tetragonal HfO3Sr (I4/mcm), (100) biaxial strain, ε = +4.5% by DFT-r2SCAN => mean atomic volume 14.5 Å³ per atom
Al2GaLuSe6 (R3m) by DFT-r2SCAN => mean atomic volume 25.1 Å³ per atom
InLiPd2 (Fm-3m) by DFT-r2SCAN => mean atomic volume 15.5 Å³ per atom
Pd2PtSc (P4/mmm), at a pressure of 10 GPa by DFT-PBEsol => mean atomic volume 14.6 Å³ per atom
C6Hf3NbTa2 (P-3m1) by DFT-PBEsol => mean atomic volume 11.5 Å³ per atom
Co3NiSi8 (Pm-3m), (110) biaxial strain, ε = +1.5% by DFT-PBEsol => mean atomic volume 12.8 Å³ per atom
cubic perovskite BaO3Sn by vdW-DF3-opt1 => mean atomic volume 14.0 Å³ per atom; vs observed: volume = 13.87 Å³/atom (diffraction)
AgIn3La2 (P3m1), at a pressure of 1.5 GPa by DFT-r2SCAN => mean atomic volume 27.2 Å³ per atom
GeNi2PY (I4mm) by DFT-PBEsol => mean atomic volume 14.6 Å³ per atom
CrB-type BNb (Cmcm), (010) biaxial strain, ε = +4.5% by DFT-PBEsol => mean atomic volume 12.0 Å³ per atom; vs observed: unstrained BNb (Cmcm): volume = 11.39 Å³/atom (diffraction)
C2Co4CuFeSc2 (I4/mmm), at a pressure of 4 GPa by SevenNet-l3i5 (machine-learned potential) => mean atomic volume 11.1 Å³ per atom
GaNiTa (F-43m), (001) biaxial strain, ε = -2% by PET-OMat-S (machine-learned potential) => mean atomic volume 15.4 Å³ per atom
Sc2ZnAl3 (R-3m) by DFT-r2SCAN => mean atomic volume 17.6 Å³ per atom
RuTa5 (C2/m), -1.5% [010] uniaxial strain by DFT-r2SCAN => mean atomic volume 17.1 Å³ per atom
Ti2MoSi6 (C222) by DFT-PBEsol => mean atomic volume 13.6 Å³ per atom
CdIn2O6Pb (R-3) by DFT-PBEsol => mean atomic volume 14.3 Å³ per atom
CdN2Si (I-42d) by vdW-DF => mean atomic volume 12.5 Å³ per atom
As2BGa (R3m), (10-10) biaxial strain, ε = +0.5% by PET-OMat-S (machine-learned potential) => mean atomic volume 18.8 Å³ per atom
MgSb2Sr2 (Cmc2_1), -2.4% [001] uniaxial strain by DFT-PBEsol => mean atomic volume 32.6 Å³ per atom
ordered CdS0.5Se0.25Te0.25 (R3m), -0.75% [1-100] uniaxial strain by DFT-PBEsol => mean atomic volume 27.7 Å³ per atom
Pd5Ta (Cmmm) by WC => mean atomic volume 14.9 Å³ per atom
ordered Cd0.2Mg0.2Zn0.6S0.2Te0.8 (Cm) by DFT-r2SCAN => mean atomic volume 28.8 Å³ per atom
delta-HfN, -2.4% [111] uniaxial strain by DFT-PBEsol => mean atomic volume 11.2 Å³ per atom; vs observed: unstrained HfN (Fm-3m): volume = 11.53 Å³/atom (diffraction)
Sb3ScSe4Te2 (Pm) by vdW-DF-cx => mean atomic volume 27.7 Å³ per atom